First-principles data

MgCd5S2Te4 in P3m1, at 1.5 GPa by PBEsol -> lowest optical phonon frequency at Γ (imaginary shown as negative) 17.23 cm⁻¹
ZnTiO3 in Cmc21 by MACE-MPA-0 (machine-learned potential) -> V/N 11.0 A^3/atom
rock-salt gallium nitride, (110)-plane biaxial strain: +1.5% by PBEsol -> calculated min. direct gap 2.382 eV; vs measured: unstrained GaN (wurtzite, P63mc): band gap = 3.42 eV (300 K)
tetragonal niobium trialuminide in #123 by PET-OMAD-S (machine-learned potential) -> elastic stiffness constant C44 27.84 GPa, Poisson's ratio from the Hill-averaged bulk and shear moduli 0.364, longitudinal sound velocity vl (polycrystalline) 5.774 km s⁻¹, isotropic aggregate VS 2.667 km s⁻¹, Debye temperature from elastic wave velocities 352.3 K
rhombohedral Te2Se in #160, +2.4% biaxial (0001) strain at constant perpendicular cell length by evGW@r²SCAN -> calculated min. direct gap 0.900 eV
tetragonal ordered Sn0.5Si0.5O2 in #82 by HSE06 -> calculated min. direct gap 5.428 eV
MgCuAl in Imma, at 20 GPa by r2SCAN -> longest Al bond length in the first coordination shell 2.466 angstrom, relative volume variation -14.56 %
monoclinic Cs3RbAu2HCl in #6 by HISS -> average electron effective mass 0.55 m0
tetragonal CaSc2Pd3 in #123 by r2SCAN (remark: without LO-TO splitting) -> highest Γ-point phonon frequency 239 cm⁻¹
TiFePt2 in Fmmm by r2SCAN -> calculated band-gap energy 0.00 eV
ε-InSe in P-6m2 by rev-vdW-DF2 (remark: without LO-TO splitting) -> highest Γ-point phonon frequency 218 cm⁻¹; vs measured: highest zone-centre phonon = 226 cm⁻¹ (Raman scattering)
monoclinic K2ZnPbO4 in #10 by r2SCAN -> calculated min. direct gap 1.635 eV
orthorhombic MgB2C2 in #58, strained +1.8% in shear between [010] and [001] by PBEsol -> elastic strain energy 0.589 meV/atom, τ_shear 1.145 GPa
CsRhTe2 in R-3m by HSE06 -> calculated band-gap energy 1.16 eV
orthorhombic NbInPb in #63 by LDA (remark: doubtful: it includes the strain energy of another functional's geometry) -> formation energy 0.20 eV/atom
monoclinic Li2ScBiTe4 in #10 by rev-vdW-DF2 (remark: doubtful) -> average electron effective mass 0.36 m0
monoclinic ordered Sn0.25Si0.25Ge0.5 in #6, +1% [010] uniaxial strain by r2SCAN -> lattice constant a 7.138 angstrom, unit-cell edge length b 4.174 angstrom, c 7.151 angstrom, density 4.822 g cm⁻³, mean nearest-neighbor separation 2.458 angstrom, shortest Si nearest-neighbour distance 2.393 angstrom
LaCrO4 in I41/a by r2SCAN -> isotropic aggregate VS 2.903 km s⁻¹, Debye temperature from elastic wave velocities 409.5 K
trigonal TaTiC in #157 by SevenNet-0 (machine-learned potential) -> lowest optical phonon frequency at Γ (imaginary shown as negative) 87.89 cm⁻¹
Au2HgGeTe4 in I-42m by r²SCAN+SOC -> DOS within ~0.2 eV of EF 0.110 states/eV per atom
trigonal LaAgCdSb2 in #156 by DD-RSH-CAM -> calculated band-gap energy 0.37 eV
tetragonal CuHg2GaS4 in #121 by HSE06 -> V/N 22.3 A^3/atom
trigonal TiTaC2 in #164 by HSE06 -> DOS within ~0.4 eV of EF 0.200 states/eV per atom
tetragonal TiRh2Ga in #139 by HISS -> V/N 13.8 A^3/atom
tetragonal Ga2SbSe4 in #87, lattice fixed to that of Ga2SbS4 by HSE06 -> DOS within ~0.2 eV of EF 0.534 states/eV per atom
monoclinic MgBe2ZnSe2S2 in #3 by r2SCAN -> formation energy -1.09 eV/atom
tetragonal SrAuCuGe2 in #119, (001)-plane biaxial strain: +1.5% by PBEsol -> DOS within ~0.2 eV of EF 0.315 states/eV per atom, elastic strain energy 3.293 meV/atom, direction-averaged in-plane stress σip (positive for tension) 1.801 GPa
Na2In2TeSe3 in C2 by PBEsol -> hole effective mass (harmonic mean over directions) 0.443 m0, G_VRH 6.27 GPa, VRH-averaged elastic modulus E 17.20 GPa, Poisson's ratio from the Hill-averaged bulk and shear moduli 0.371, longitudinal sound velocity vl (polycrystalline) 2.695 km s⁻¹
Sr2CuO3 in Immm, +2.4% biaxial strain in the (001) plane, other dimensions held by LAK -> DOS within ~0.2 eV of EF 0.116 states/eV per atom
tetragonal BaAuCdGe2 in #119 by PET-OMat-S (machine-learned potential) -> formation energy -0.45 eV/atom
orthorhombic CdHgZnTe3 in #25 by r2SCAN -> hole effective mass (harmonic mean over directions) 0.138 m0
tetragonal silver thiogallate by r²SCAN+D3(BJ)-ATM -> calculated band-gap energy 1.61 eV; vs measured: band gap = 2.6 eV (chalcopyrite, direct, approximate)